With hybrid DFT (HSE06), we obtain for the (100) surface of Na2MgSnSe4 (space group I-4) (13.8 Å film) a computed band gap of 2.6 eV. Calculations on Nb4N5 (space group I4/m) with HISS+SOC yield a computed band gap of 0.0 eV. With HSEsol+SOC, we obtain for a (100)-oriented surface of NaBGeO4 (space group I-4, #82) (12.1 Å thick layer) a computed band gap of 3.9 eV. With DFT (PBEsol), we obtain for a (101)-oriented surface of RuNi8 (space group I4/mmm, #139) (12.7 Å thick layer) a computed band gap of 0.0 eV. Calculations on InAl4AsSb4 (space group R3m, #160) with hybrid DFT (HSE06) yield a computed band gap of 0.5 eV. Calculations on a (11-20)-oriented surface of corundum-type gallium(III) oxide (10.0 Å thick layer) with hybrid DFT (HSE06) yield a computed band gap of 3.3 eV. As measured, bulk Ga2O3 (α, corundum, R-3c) has a band gap of 5.1 eV. With hybrid DFT (HSE06), we obtain for Mg3PdCu (space group Cmcm, #63) a computed band gap of 0.0 eV. Calculations on an ultrathin sheet of 1T-palladium diselenide (3 layers thick) with HSEsol yield a computed band gap of 0.0 eV. In the lab, PdSe2 (puckered pentagonal layered, Pbca) shows a band gap of 0.59 eV (few layers, film, 15 layers, 300 K, optical absorption).